Computed values

Compound, Symmetry, Functional, vL [km s⁻¹], Transverse speed of sound [km s⁻¹], ΘD [K], expt.
B33 NiZr, -, rVV10, 5.07, 2.23, 285, Debye temperature = 270 K (CrB type)
β-pyrochlore Os2CsO6, -, BLYP, 5.65, 3.31, 438, Debye temperature = 232 K (β-pyrochlore)
Nb, -, DFT (r2SCAN), 4.91, 1.63, 197, "longitudinal speed of sound = 5.068 km/s (293 K), transverse speed of sound = 2092 m/s (293 K), Debye temperature = 276 K (bcc, calorimetric)"
hcp Cd, P63/mmc, DFT (PBE), 2.71, 1.31, 152, "longitudinal speed of sound = 2.78 km/s (plate (bulk) velocity), transverse speed of sound = 1.5 km/s (293 K, isotropic solid), Debye temperature = 168 K (calorimetric, heat capacity Debye fit)"
cubic CdS, "F-43m, cubic", DFT (r2SCAN), 4.21, 1.92, 216, "CdS (P63mc): longitudinal speed of sound = 4.5 km/s (single crystal, 300 K, piezoelectrically active mode), Debye temperature = 219 K; CdS (hexagonal, class 6mm, P63mc): transverse speed of sound = 1800 m/s (piezoelectrically stiffened shear mode v4D)"
EuO, Fm-3m, DFT (PBE), 4.58, 2.70, 351, Debye temperature = 350 K
α-Cr, -, revPBE+D3, 7.34, 4.34, 634, "longitudinal speed of sound = 6608 m/s (293 K), transverse speed of sound = 4.005 km/s (polycrystal, 293 K), Debye temperature = 630 K (low-temperature value)"
marcasite-type RuSb2, -, revPBE, 4.95, 2.96, 343, "Debye temperature = 359 K (single crystal, calorimetric, specific heat)"
half-Heusler BiPtLu, -, r2SCAN+rVV10, 3.58, 1.90, 219, "Debye temperature = 190 K (cubic half-Heusler, calorimetric, specific heat)"
MgCaSi, "Pnma, orthorhombic", DFT (r2SCAN), 7.07, 4.44, 511, -
Bi2Ca, "Cmcm, orthorhombic", vdW-DF-cx, 2.92, 1.59, 169, "Debye temperature = 157 K (orthorhombic ZrSi2 type, single crystal, calorimetric, low-temperature specific heat in 500 Oe)"
rock salt AgBr, -, vdW-DF2, 2.85, 1.24, 138, "longitudinal speed of sound = 3.06 km/s (low temperature, LA phonon velocity near zone centre), Debye temperature = 144 K (298 K, calorimetric, fitted to room-temperature data)"
half-Heusler CoTiSb, -, LAK, 5.98, 3.44, 438, "longitudinal speed of sound = 5.691 km/s (half-Heusler, ceramic), transverse speed of sound = 3.23 km/s (half-Heusler, ceramic), Debye temperature = 417 K (half-Heusler, from elastic constants, sound velocity measurement)"
wurtzite InN, P63mc, r2SCAN+D4, 5.62, 2.86, 383, Debye temperature = 660 K (298 K)
C16 NiZr2, "I4/mcm, tetragonal", revTPSS, 4.70, 1.87, 238, "longitudinal speed of sound = 4.3 km/s (tetragonal CuAl2-type, 300 K, ultrasonic sound velocity), transverse speed of sound = 1.801 km/s (tetragonal CuAl2-type, 300 K, ultrasonic sound velocity), Debye temperature = 228 K (polycrystal, 295 K, from elastic constants, from measured room-temperature speeds of sound)"
Ba6Ge25, P4132, BLYP, 3.18, 1.72, 187, "Debye temperature = 250 K (type-IX clathrate, calorimetric, heat capacity)"